At the DFT-PBEsol level, AuAlF4 [Cmmm, no. 65] (remark: doubtful) shows an orientationally averaged effective hole mass (harmonic average) of 1.761 mₑ.

At the PBE+U level, Mn4CdO8 [R-3m, no. 166] shows an atomic volume of 13.3 A^3/atom.

At the DFT (LDA) level, WHf4C5 [R-3m, no. 166] shows a computed energy gap of 0.00 eV.

At the DFT-PBE level, wurtzite GaSb [P63mc] (+3.6% biaxial strain in the (0001) plane, other dimensions held) shows a strain energy of 23.98 meV atom⁻¹ and a ⟨σ∥⟩ (tension positive) of 3.288 GPa.

According to r2SCAN+rVV10, α-SnO [P4/nmm] (+1% biaxial strain in the (001) plane) has a strain energy of 1.768 meV atom⁻¹ and a ⟨σ∥⟩ (tension positive) of 1.868 GPa.

At the AM05 level, Na2Mn2PAs [P4mm, no. 99] (FM spin arrangement) shows a net magnetic moment μ of 0.49 μB/atom.

According to AM05, zinc-blende tantalum carbide has an atomic volume of 13.7 A^3/atom. Experiment gives TaC (Fm-3m) a volume of 11.04 Å³/atom (diffraction).

At the PBEsol+D3 level, RbZn2BO3Br2 [R32, no. 155] (remark: doubtful: it includes the strain energy of another functional's geometry) shows a heat of formation of -1.82 eV per atom.

According to DFT-r2SCAN, Ge5Si3 [Cm] (+1% biaxial strain in the (001) plane) has a cell parameter a of 14.80 Å, a lattice parameter b of 3.968 Å, a cell length c of 6.790 Å, a ρ_calc of 4.226 g/cm³, a nearest-neighbor distance averaged over all atoms of 2.402 Å and a shortest bond length from Si to its first coordination sphere of 2.388 Å.

At the DFT-PBE level, TiHI [P63/mmc] shows an atomic volume of 24.9 A^3/atom.

At the DFT-PBEsol level, LaTiNO2 [Pmma, no. 51] shows an effective mass of electrons of 0.44 mₑ.

According to DFT-PBE, Ba2ZrTiO6 [P4mm] (started as Cm) has a mean clamped-ion dielectric constant of 5.250, a static refractive index n(0) averaged over directions of 2.291 and a birefringence (ne − no) of -0.103.

According to optB86b-vdW, GeNb3C3Sn [P3m1, no. 156] has a computed energy gap of 0.00 eV.

At the WC level, InGaAlN3 [P3m1] (+2.4% uniaxial strain along [0001]) shows a computed energy gap of 0.63 eV.

According to PET-OMat-S (machine-learned potential), PdRuSi2 [P21/m, no. 11] has a K0 of 169 GPa.

At the PET-OMat-S (machine-learned potential) level, TiMg [Pm-3m] shows a heat of formation of 0.24 eV per atom.

At the PW91 level, CsLaNi4As4 [C2/m, no. 12] shows a computed energy gap of 0.00 eV.

According to DFT-PBE, YLuO3 [R32, no. 155] (remark: without LO-TO splitting) has a highest optical phonon frequency at Γ of 577 1/cm.

At the DFT-PBE level, SrPbTiSnO6 [P42/mmc] shows an effective mass of electrons of 0.37 mₑ.

At the DFT-PBEsol level, MnZnHf2O6 [R3] shows a net magnetic moment μ of 0.50 μB/atom.

At the DFT-PBEsol level, Li4AgF5 [C2/m, no. 12] ((001) in-plane biaxial strain of +0.75%) shows a longest Li–neighbour distance in the first coordination sphere of 2.090 Å and an out-of-plane strain normal to (001) of -0.760 %.

According to SevenNet-l3i5 (machine-learned potential), a freestanding sheet of Ge2NI has a softest optical mode frequency at q = 0 (negative if unstable) of -106.0 1/cm.

At the DFT-r2SCAN level, GeBi3InSe7 [P3m1, no. 156] (remark: doubtful: it includes the strain energy of another functional's geometry) shows a heat of formation of -0.43 eV per atom.

According to DFT-PBE, TmCo4B4 [P42/nmc, no. 137] has an atomic volume of 9.6 A^3/atom.

According to DFT-PBE, PtGe (platinum monogermanide) [F-43m, no. 216] (in the SnGe lattice) has a C44 of 7.63 GPa.

At the DFT-PBEsol level, Pb3HfTi2O9 [P4mm] shows an effective mass of electrons of 0.79 mₑ.

According to PET-OMat-S (machine-learned potential), FeCo9 [Amm2, no. 38] (at 1.5 gigapascals) has an atomic volume of 10.7 A^3/atom.

According to PET-MAD-S 1.6 (machine-learned potential), Ti8C5 [R-3m, no. 166] has a heat of formation of -0.90 eV per atom.

At the DFT-PBEsol level, MoP (molybdenum phosphide) [P63/mmc, no. 194] shows a heat of formation of -0.71 eV per atom.

According to TPSS, KLaHfNbO6 [F-43m, no. 216] has a density of states N(E) averaged over approximately EF ± 0.2 eV of 0.246 states/eV per atom.

According to DFT-PBE, Re3Sb2S3 [P-62m] (remark: doubtful: it includes the strain energy of another functional's geometry) has a heat of formation of 0.42 eV per atom.

At the DFT-r2SCAN level, NiAg9 [P-6m2, no. 187] shows a heat of formation of 0.09 eV per atom.